DFT results

Ga4BAs5 (I-4) by PBEsol (remark: doubtful) → ε_∞ (isotropic average) 13.60, isotropic average of the lattice thermal conductivity tensor at 300 K 23.15 W/(m·K), κ_L (⊥ c, 300 K) 22.94 W/(m·K), lattice thermal conductivity κ_L along c at 300 K 23.57 W/(m·K), lattice thermal conductivity (κ_xx + κ_yy + κ_zz)/3 at 300 K with one isotope per element 23.52 W/(m·K), static refractive index n(0) averaged over directions 3.688
ordered AlTa0.5Nb0.5O4 (Immm) by r2SCAN → ε_∞ (isotropic average) 4.491, static refractive index n(0) averaged over directions 2.119
CsH2I (Pmmn) by EV93 → ε_∞ (isotropic average) 2.618, static refractive index n(0) averaged over directions 1.618
Cs2Na2OI2 (I4/mmm) by r²SCAN+D3(BJ) → ε_∞ (isotropic average) 3.187, static refractive index n(0) averaged over directions 1.785, Δn (n_e − n_o) 0.075
AuZrPO5 (C2/c) by HLE16 → ε_∞ (isotropic average) 3.659, static refractive index n(0) averaged over directions 1.913
B2NP (P-4m2) by PBEsol+D4 (remark: doubtful) → ε_∞ (isotropic average) 8.175, static refractive index n(0) averaged over directions 2.859
SrPbHf2S5O (Imm2) by PBEsol (remark: doubtful) → ε_∞ (isotropic average) 9.416, static refractive index n(0) averaged over directions 3.069
SrCu2SiS4 (I-42m), +1.2% biaxial strain in the (001) plane by PBEsol (remark: doubtful) → ε_∞ (isotropic average) 7.505, static refractive index n(0) averaged over directions 2.739
Rb2Cd2F4BrCl (I4mm) by r²SCAN+D4 → ε_∞ (isotropic average) 2.456, static refractive index n(0) averaged over directions 1.567, Δn (n_e − n_o) 0.054
ordered Cd0.2Zn0.8Te0.8S0.2 (I-4) by PBEsol (remark: doubtful) → ε_∞ (isotropic average) 8.712, static refractive index n(0) averaged over directions 2.952
CaBi2TiO6 (R3) by r2SCAN → ε_∞ (isotropic average) 5.595, static refractive index n(0) averaged over directions 2.365, Δn (n_e − n_o) -0.133
BeZn3SeTeS2 (Pmm2) by PBEsol (remark: doubtful) → ε_∞ (isotropic average) 7.054, static refractive index n(0) averaged over directions 2.656
ordered In0.6Al0.4N (Imm2) by r2SCAN (remark: doubtful) → ε_∞ (isotropic average) 6.054, static refractive index n(0) averaged over directions 2.460
SrCAs2 (R-3m) by PBEsol (remark: doubtful) → ε_∞ (isotropic average) 9.605, static refractive index n(0) averaged over directions 3.099
ordered MgInI1.5Br0.5Cl (Fmmm) by PBEsol → ε_∞ (isotropic average) 5.380, static refractive index n(0) averaged over directions 2.320
Sr2HfS4 (Pbam) by r²SCAN+D3(BJ) → ε_∞ (isotropic average) 5.389, static refractive index n(0) averaged over directions 2.321
In2AlP2As (P3m1) by N12 (remark: doubtful) → ε_∞ (isotropic average) 9.773, static refractive index n(0) averaged over directions 3.126
lithium tetrathioantimonate (P-43m), +0.5% (001) biaxial strain by LDA (remark: doubtful) → ε_∞ (isotropic average) 4.625, static refractive index n(0) averaged over directions 2.151
BaAgBr3 (C2/m) by r2SCAN → ε_∞ (isotropic average) 3.450, static refractive index n(0) averaged over directions 1.857
KHI2 (I4/mcm) by r²SCAN+D3(BJ)-ATM → ε_∞ (isotropic average) 3.414, static refractive index n(0) averaged over directions 1.848, Δn (n_e − n_o) -0.271
cubic boron monophosphide by r²SCAN+D3(BJ)-ATM → ε_∞ (isotropic average) 8.736, static refractive index n(0) averaged over directions 2.956, Δn (n_e − n_o) 0.000; vs experiment: electronic permittivity = 8.2 (zinc-blende), refractive index = 3.1 (zincblende, 300 K)
Ga3AlPAs3 (Pmm2), +1.5% uniaxial strain along [010], other dimensions held by r2SCAN (remark: doubtful) → ε_∞ (isotropic average) 10.28, static refractive index n(0) averaged over directions 3.206
MgCN2 (R-3m) by r2SCAN → ε_∞ (isotropic average) 3.208, static refractive index n(0) averaged over directions 1.791, Δn (n_e − n_o) 0.505
Sr3Ca3GeO8 (C2/m) by r²SCAN+D3(BJ)-ATM → ε_∞ (isotropic average) 3.404, static refractive index n(0) averaged over directions 1.845
LuScAl2O6 (R3) by r²SCAN+D3(BJ)-ATM → ε_∞ (isotropic average) 3.886, static refractive index n(0) averaged over directions 1.971, Δn (n_e − n_o) -0.055
magnesium thioindate (I-4) by r²SCAN+D3(BJ) → ε_∞ (isotropic average) 4.848, static refractive index n(0) averaged over directions 2.202, Δn (n_e − n_o) 0.051
ordered Si0.25Ge0.75O2 (P1) by r2SCAN → ε_∞ (isotropic average) 2.476, static refractive index n(0) averaged over directions 1.574
Ba2Ag2O3 (C2/m) by r²SCAN+D4 → ε_∞ (isotropic average) 4.244, static refractive index n(0) averaged over directions 2.060
Na2LiAu3C6 (R32) by r²SCAN+D4 → ε_∞ (isotropic average) 4.348, static refractive index n(0) averaged over directions 2.085
Zn2Ge2P3Sb (C2), on the lattice of Zn2Ge2P3As by r2SCAN (remark: doubtful) → ε_∞ (isotropic average) 12.05, static refractive index n(0) averaged over directions 3.471
ordered CdSe0.5S0.5 (Cmmm) by GAM (remark: doubtful) → ε_∞ (isotropic average) 6.113, static refractive index n(0) averaged over directions 2.473; vs experiment: CdSe0.5S0.5 (alloy, P63mc): refractive index = 2.35 (film, transmission)
RbK3AuICl2 (Pm) by PBEsol → ε_∞ (isotropic average) 2.942, static refractive index n(0) averaged over directions 1.715